Within HSEsol, monoclinic CaLa$_{2}$Ni$_{2}$ [P2/m] is found to have a theoretical energy gap of 0.00 eV.
Within HSE06, ZnSnO2 [I4mm] is found to have a theoretical energy gap of 2.31 eV.
Within HSE06, tetragonal aluminum phosphide [P4$_{2}$/mnm] is found to have a theoretical energy gap of 2.51 eV. In experiments on AlP (F-43m), the band gap is 2.5 eV (300 K).
In4P3As [P-43m] (on the lattice of In4P3Sb) was studied in r2SCANh, where its theoretical energy gap equals 0.91 eV.
Within LDA, hexagonal NaBC [P$\bar{6}$m2] is found to have a theoretical energy gap of 0.34 eV.
Within PBEsol, rhombohedral ordered LiGeAs$_{0.75}$P$_{0.25}$ [R3m] (remark: doubtful: the gap is so narrow that the bands may be crossed or inverted) is found to have a theoretical energy gap of 0.04 eV.
Within HSE06, InGa3AsBi3 [R3m] is found to have a theoretical energy gap of 0.00 eV.
Within HSE06, orthorhombic PbZn$_{3}$SeTe$_{3}$ [Pmm2] is found to have a theoretical energy gap of 1.42 eV.
monoclinic bismuth(III) selenide [P2$_{1}$/m] ((100)-plane biaxial strain: -3%) was studied in r²SCAN, where its theoretical energy gap equals 1.21 eV. In experiments on unstrained Bi2Se3 (trigonal layered, R-3m), the band gap is 0.2 eV (optical measurement).
orthorhombic ordered K$_{0.5}$Na$_{0.5}$Mg$_{0.25}$Zn$_{0.75}$P [Fmm2] (+1% [100] uniaxial strain) was studied in HSE06, where its theoretical energy gap equals 1.60 eV.
Within N12-SX, hexagonal InRuAs [P$\bar{6}$2m] is found to have a theoretical energy gap of 0.00 eV.
Within PBEsol, SrZnPdGe2 [I-4m2] is found to have a theoretical energy gap of 0.00 eV.
Within vdW-DF2, trigonal Mo$_{2}$Zn [P$\bar{3}$m1] is found to have a theoretical energy gap of 0.00 eV.
orthorhombic scandium arsenate [Cmmm] was studied in WC, where its theoretical energy gap equals 0.85 eV.
rhombohedral ordered Mg$_{0.8}$Zn$_{0.2}$O [R$\bar{3}$m] (under 12 GPa) was studied in HSE06, where its theoretical energy gap equals 5.81 eV.
YNiHgGe2 [I-4m2] (+2.25% biaxial strain in the (001) plane, other dimensions held) was studied in HSE06, where its theoretical energy gap equals 0.00 eV.
Within OFR2, tetragonal rubidium sulfide [P4$_{2}$/mnm] is found to have a theoretical energy gap of 1.25 eV.
rhombohedral ordered Sc$_{0.25}$Ga$_{0.25}$Al$_{0.5}$N [R3m] ((0001)-plane biaxial strain: +1.5%) was studied in HSE06, where its theoretical energy gap equals 3.77 eV.
cubic ordered Sr$_{0.25}$Ca$_{0.75}$O [Pm$\bar{3}$m] ((001)-plane biaxial strain: +3%) was studied in RS-DDH, where its theoretical energy gap equals 5.83 eV.
Within evGW0@r2SCAN, trigonal YTlSnI$_{6}$ [P312] is found to have a theoretical energy gap of 4.30 eV.
Within PBEsol+D3(BJ), tetragonal BaAu$_{2}$GaGe [I$\bar{4}$m2] is found to have a theoretical energy gap of 0.00 eV.
tetragonal ordered HfTiGe$_{0.5}$Si$_{0.5}$ [P4mm] was studied in PBEsol, where its theoretical energy gap equals 0.00 eV.
Within DD-RSH-CAM, rhombohedral CsBiS$_{2}$ [R$\bar{3}$m] is found to have a theoretical energy gap of 2.09 eV. When CsBiS2 (β, CsSbS2 type, P21/c) is measured, the band gap is 1.43 eV.
KSnH [Ama2] (-1% biaxial strain in the (001) plane) was studied in HSE06, where its theoretical energy gap equals 0.92 eV.